According to HSE06, a neutral N-site vacancy in In<sub>4</sub>NP<sub>3</sub> (Amm2) (simulation box of 32 atoms) has a calculated maximum gap around the Fermi energy of 0.398 eV and a calculated E<sub>LUMO</sub> − E<sub>HOMO</sub> of 0.000 eV.

According to HSE06, a neutral H interstitial in InCrGaF6 (C2) (27-atom cell) has a calculated maximum gap around the Fermi energy of 2.914 eV, a calculated E<sub>LUMO</sub> − E<sub>HOMO</sub> of 2.914 eV, a total spin magnetic moment of the cell of 11 μB and a highest spin magnetic moment among all atomic sites of 3.301 μB.

At the r2SCAN level, a neutral S-site vacancy in Na<sub>2</sub>SO<sub>3</sub> (P-3) (simulation box of 36 atoms) shows a calculated maximum gap around the Fermi energy of 3.055 eV and a calculated E<sub>LUMO</sub> − E<sub>HOMO</sub> of 0.000 eV.

According to r2SCAN+D3(BJ)-ATM, Bi<sub>2</sub>Ge<sub>3</sub>O<sub>9</sub> (P6<sub>3</sub>/m) has a calculated maximum gap around the Fermi energy of 3.694 eV and a calculated E<sub>LUMO</sub> − E<sub>HOMO</sub> of 3.694 eV.

According to HSE06, MoW<sub>5</sub>S<sub>3</sub>Te<sub>9</sub> (P3) (near pair) has a calculated maximum gap around the Fermi energy of 0.426 eV and a calculated E<sub>LUMO</sub> − E<sub>HOMO</sub> of 0.426 eV.

According to BEEF-vdW, Br substituting for Cl (2-fold site) in H8CdCuO4Cl4 (P-1) (1 in 12) has a calculated maximum gap around the Fermi energy of 2.470 eV and a calculated E<sub>LUMO</sub> − E<sub>HOMO</sub> of 0.768 eV.

At the rVV10 level, Hf2Zr2S7Se (P3m1) shows a calculated maximum gap around the Fermi energy of 0.471 eV and a calculated E<sub>LUMO</sub> − E<sub>HOMO</sub> of 0.471 eV.

According to HSE06, O substituting for F in Tl2GeF6 (Fm-3m) (1 in 24) (remark: doubtful: the cell's symmetry or starting geometry may have kept it from a lower structure) has a calculated maximum gap around the Fermi energy of 3.726 eV and a calculated E<sub>LUMO</sub> − E<sub>HOMO</sub> of 1.467 eV.

At the HSE06 level, TlSbSe<sub>2</sub> (P1) shows a calculated maximum gap around the Fermi energy of 1.103 eV and a calculated E<sub>LUMO</sub> − E<sub>HOMO</sub> of 1.103 eV. Measurements on TlSbSe2 (monoclinic, P21) find a band gap of 0.82 eV (single crystal).

At the HSE06 level, a neutral Y interstitial in RbYTl<sub>2</sub>Cl<sub>6</sub> (R3) (simulation box of 30 atoms) shows a calculated maximum gap around the Fermi energy of 3.100 eV, a calculated E<sub>LUMO</sub> − E<sub>HOMO</sub> of 0.556 eV, a total spin magnetic moment of the cell of 1 μB and a highest spin magnetic moment among all atomic sites of 0.202 μB.

According to LMBJ, Zn substituting for Al (next to 3 As and 1 P) in Al6PAs5 (C222) (1 in 12) has a calculated maximum gap around the Fermi energy of 1.871 eV and a calculated E<sub>LUMO</sub> − E<sub>HOMO</sub> of 0.000 eV.

According to HISS, Pb substituting for Ti in CaTiF5 (C2/c) (16.7% Pb) (remark: doubtful) has a calculated maximum gap around the Fermi energy of 2.984 eV.

At the evGW0@r2SCAN level, Ga substituting for Be in orthorhombic BeSiN2 (Pna21) (1 in 8) shows a calculated maximum gap around the Fermi energy of 3.808 eV and a calculated E<sub>LUMO</sub> − E<sub>HOMO</sub> of 1.779 eV.

According to OFR2, Rb<sub>2</sub>TeBr<sub>6</sub> (I4/m) has a calculated maximum gap around the Fermi energy of 2.095 eV and a calculated E<sub>LUMO</sub> − E<sub>HOMO</sub> of 2.095 eV. Experiment gives Rb2TeBr6 (Fm-3m) an optical gap of 2.0 eV (300 K, diffuse reflectance).

At the DD-PBE0 level, a neutral Te vacancy (next to 3 Hg and 1 Zn) in MgHgZn2Te4 (P3m1) (32-atom cell) shows a calculated maximum gap around the Fermi energy of 0.774 eV and a calculated E<sub>LUMO</sub> − E<sub>HOMO</sub> of 0.774 eV.

According to HSEsol, a 2D slab of TeSe<sub>2</sub> has a calculated maximum gap around the Fermi energy of 2.002 eV and a calculated E<sub>LUMO</sub> − E<sub>HOMO</sub> of 2.002 eV.

According to TM, a Mo dopant on a Zn site in zinc-blende ZnS (1 out of 16) has a calculated maximum gap around the Fermi energy of 1.952 eV and a calculated E<sub>LUMO</sub> − E<sub>HOMO</sub> of 0.354 eV. In the lab, undoped ZnS (zincblende, F-43m) shows a band gap of 3.8 eV (direct).

At the DD-r2SCANH level, a Bi dopant on a Se site (4-fold site) in CaY<sub>2</sub>Se<sub>4</sub> (Imma) (1 out of 32) shows a calculated maximum gap around the Fermi energy of 1.457 eV, a calculated E<sub>LUMO</sub> − E<sub>HOMO</sub> of 1.457 eV, a total spin magnetic moment of the cell of 1 μB and a highest spin magnetic moment among all atomic sites of 0.342 μB.

At the r2SCANh level, kesterite Cu<sub>2</sub>ZnSnSe<sub>4</sub> (I-4) (remark: doubtful) shows a calculated maximum gap around the Fermi energy of 0.640 eV. When Cu2ZnSnSe4 (I-4) is measured, the band gap is 1.05 eV (single crystal, electrolyte electroreflectance).

According to vdW-DF2, a La dopant on a Ca site (8-fold site) in Ca<sub>3</sub>C<sub>3</sub>Cl<sub>2</sub> (Cmcm) (1 out of 12) has a calculated maximum gap around the Fermi energy of 1.112 eV and a calculated E<sub>LUMO</sub> − E<sub>HOMO</sub> of 0.000 eV.

According to PBEsol0, Cd<sub>2</sub>Hg<sub>2</sub>ZnS<sub>5</sub> (I-4m2) has a calculated maximum gap around the Fermi energy of 2.123 eV and a calculated E<sub>LUMO</sub> − E<sub>HOMO</sub> of 2.123 eV.

At the HSE06 level, BeLa3LuS7 (P63) shows a calculated maximum gap around the Fermi energy of 2.363 eV and a calculated E<sub>LUMO</sub> − E<sub>HOMO</sub> of 2.363 eV.

According to r2SCAN+rVV10, a neutral Li-site vacancy in LiGaMn<sub>2</sub>O<sub>6</sub> (R3) (simulation box of 40 atoms) has a calculated maximum gap around the Fermi energy of 1.152 eV and a calculated E<sub>LUMO</sub> − E<sub>HOMO</sub> of 0.000 eV.

According to DD-r2SCANH, neutral Cu on the Ag site in AgCuS (Cmcm) (simulation box of 24 atoms) has a calculated maximum gap around the Fermi energy of 1.017 eV and a calculated E<sub>LUMO</sub> − E<sub>HOMO</sub> of 1.017 eV. As measured, undoped AgCuS (room-temperature orthorhombic (beta), Cmc21) has a band gap of 1.25 eV (powder, 300 K, diffuse reflectance).